DFT results

Calculations on davemaoite (monocalcium silicate) (Pm-3m) with optPBE-vdW yield a minimum optical phonon frequency ω_min at the Γ point (imaginary modes negative) of 221.4 cm^-1.

Calculations on CaMgS2 (P4/mmm) with rMGGAC yield a me* of 0.36 m_0.

Calculations on Co1 Sm3 Sn1 (Pm-3m) (lattice parameters set to La3CoSn values) with PBEsol+DMFT yield a highest long-lived on-site d-electron moment in the paramagnetic (PM) phase of 0.035 Bohr magnetons, a largest equal-time local magnetic moment of any d shell of 1.368 Bohr magnetons and a quasiparticle mass enhancement factor m*/mb of 1.033.

Calculations on WZr3C4 (Amm2) with r2SCAN yield a density of electronic states g(E) within roughly 0.2 eV on either side of the Fermi level of 0.430 states/eV per atom.

With r²SCAN+SOC, we obtain for MgLi2SnSe3Te (Cm) an atomic volume of 27.2 Å^3/atom.

With SevenNet-0+D3(BJ) (machine-learned potential), we obtain for Mg1 Sb1 Sr1 (I4/mmm) (at 8 GPa) an atomic volume of 25.2 Å^3/atom.

Calculations on Au3 K1 Na2 P1 Sb1 (R3m) with PET-OMat-S+D3(BJ) (machine-learned potential) yield a single-crystal elastic constant C44 of 15.26 GPa, a polycrystalline Poisson's ratio ν (Hill average) of 0.335, a polycrystalline P-wave velocity of 2.703 km/s, a polycrystalline transverse sound velocity of 1.347 km/s and a Debye temperature ΘD from the average sound velocity of 156.2 K.

With optB88-vdW, we obtain for Ge1 Zn1 (Cm) (remark: doubtful: it includes the strain energy of another functional's geometry) a formation energy from the elements of 0.22 eV/atom.

With r²SCAN+D3(BJ), we obtain for O1 S2 Y2 (Ibam) a calculated bandgap of 1.22 eV.

With LDA, we obtain for C1 F1 O3 Tl3 (P63/m) an atomic volume of 16.7 Å^3/atom. Experimentally, C1 F1 O3 Tl3 (P21/m) has a volume of 18.27 Å³/atom (diffraction).

With r2SCAN, we obtain for Ag1 Au3 Pd6 Sn2 (Cm) an atomic volume of 16.6 Å^3/atom.

Calculations on LaLuO3 (P63/mmc) with HSE06 yield a calculated bandgap of 4.72 eV. Measurements on LaLuO3 (Pnma) find an optical gap of 5.6 eV (at an unstated temperature, on a single crystal).

With PBEsol+D3(BJ), we obtain for Cl3 Ge1 H4 N1 (R3) an atomic volume of 16.6 Å^3/atom.

With r²SCAN+D4, we obtain for ordered In0.2Ga0.6Al0.2As (Imm2) an atomic volume of 23.6 Å^3/atom.

Calculations on Ga1 Pd1 Rh2 (I4/mmm) with PET-MAD-S 1.6 (machine-learned potential) yield a single-crystal elastic constant C44 of 98.18 GPa, a polycrystalline Poisson's ratio ν (Hill average) of 0.397, a polycrystalline P-wave velocity of 4.741 km/s, a polycrystalline transverse sound velocity of 1.961 km/s and a Debye temperature ΘD from the average sound velocity of 273.8 K.

Calculations on ordered Mg0.5Cd0.5Se0.5S0.5 (Pmm2) (-2.25% equibiaxial strain in (001)) with HSE06 (remark: without LO-TO splitting) yield a top zone-centre optical mode of 280 cm^-1.

With HISS, we obtain for Cu3 In4 (R-3m) a density of electronic states g(E) within roughly 0.2 eV on either side of the Fermi level of 0.253 states/eV per atom.

Calculations on In1 K1 O2 (R-3m) (lattice parameters set to KLuO2 values) with r2SCAN (remark: without LO-TO splitting) yield a top zone-centre optical mode of 462 cm^-1.

Calculations on Mo1 Pt2 (Immm) ([100] axis strained uniaxially by -1.5%) with BEEF-vdW yield a minimum optical phonon frequency ω_min at the Γ point (imaginary modes negative) of 103.6 cm^-1.

With PET-MAD-S 1.6 (machine-learned potential), we obtain for strontium monotelluride (P63/mmc) (at 6 GPa) an atomic volume of 33.2 Å^3/atom.

With PBEsol, we obtain for Mg2 Na2 O7 Si2 (P-31m) a me* of 0.42 m_0.

With PBEsol, we obtain for AgZn3InS5 (P1) (at 4 GPa) a static dielectric constant κ of 9.1.

With HISS, we obtain for Ni1 Ta1 Zn1 (P63/mmc) an atomic volume of 13.8 Å^3/atom.

With HSE06+D3, we obtain for As2 F2 O6 Zr1 (P-3m1) a calculated smallest valence-to-conduction band gap at the same k-point of 5.875 eV.